Simulation summary

HSE03 predicts that Ti2CGe MAX phase (space group P63/mmc) has a calculated Eg of 0.0 eV. In experiments on it, the band gap is 0 eV (a metal, no gap). PBEsol gives Nb3Ru4Mo intermetallic (space group P4/mmm, No. 123) a calculated Eg of 0.0 eV. r²SCAN gives Na3AgTe (space group P63/m) a calculated Eg of 0.0 eV. PBEsol gives Sr2SeH2 (space group I4/mmm, No. 139) (shear strain of +2.25% between the [110] and [001] directions) a calculated Eg of 2.1 eV. HSE06+D3(BJ) predicts that ZrTiTe4 (space group C2/m) (at 2 GPa) has a calculated Eg of 0.0 eV. r2SCANh gives InS (indium monosulfide) (space group Pnnm, No. 58) (-3.6% equibiaxial strain in (100)) (remark: doubtful: the result may owe much to the strain of another method's geometry) a calculated Eg of 2.8 eV. In the lab, unstrained InS (Pnnm) shows a band gap of 1.9 eV (single crystal, 300 K, optical measurements). LDA gives Cr2MoFe intermetallic (space group R-3m, No. 166) a calculated Eg of 0.0 eV. HSE06 gives HgPb3Se3Te (space group R3m, No. 160) (under 4 GPa pressure) a calculated Eg of 0.5 eV.